Formula, Symmetry, System, Method, Remark, Result, expt.
Ga2AlPAs2, Pm, "neutral P(Al) defect (next to 1 As and 3 P), supercell of 24 atoms", DFT-PBEsol, -, calculated electronic gap between occupied and empty levels 0.000 eV, -
1T-tin diselenide, P-3m1, "2D slab, 1-layer", HSEsol, -, calculated band gap 1.37 eV, "bulk SnSe2 (P-3m1): band gap 1.2 eV (300 K, optical absorption)"
SnHfPtSe6, -, 2D slab, DFT-PBEsol, -, average nearest-neighbor distance ⟨dNN⟩ 2.577 Å; height difference Δz between the highest and lowest atoms 3.297 Å; cell length a 3.737 Å; cell length b 18.74 Å; average nearest-neighbor distance around Pt (CN = 6) 2.533 Å; average nearest-neighbor distance around Hf (CN = 6) 2.666 Å, -
GaAl2Sb3(100) slab, Imm2, film thickness 8.7 Å, revPBE+D3, -, ionization energy 4.51 eV, -
GaAl3N4, Pmc21, "neutral v(N) defect (site 1 of 4), supercell of 32 atoms", HSEsol, -, calculated largest eigenvalue gap in the neighborhood of the Fermi level 2.728 eV; calculated electronic gap between occupied and empty levels 0.000 eV, "Al0.75Ga0.25N (alloy, wurtzite, P63mc): band gap 5.25 eV (film, 300 K, deep-UV photoluminescence)"
Ba2CuO2Se, P4/mmm, "neutral v(Cu) defect, 24-atom cell, μi = μi(pure element)", DFT-PBE, -, E_f 0.56 eV, -
BaCdAsF(100) slab, P4/nmm, film thickness 8.8 Å, DFT (r2SCAN), doubtful, shortest interatomic distance 2.522 Å, -
SnSi3Ge4, P3m1, "neutral v(Ge) defect (site 4 of 4), supercell of 32 atoms", DFT-PBEsol, -, N(E) within ~0.4 eV of EF 0.194 states/eV per atom, -
HfZrO4, Pmmn, "(010) surface, 7.1 Å film", LAK, doubtful: it includes the strain energy of another functional's geometry, surface formation energy 1.25 J/m2, -
MoVS3Te, P3m1, "neutral S(Mo) defect, 24-atom cell, μi = μi(pure element)", PET-OMat-S (machine-learned potential), doubtful: it includes the strain energy of another functional's geometry, E_f 4.17 eV, -
SnSi5, Imm2, -, PW91, -, calculated band gap 0.32 eV, -
GeSi3(11-20) slab, R3m, H-capped slab of thickness 7.8 Å, HSE06@PBE, -, calculated band gap 1.84 eV, -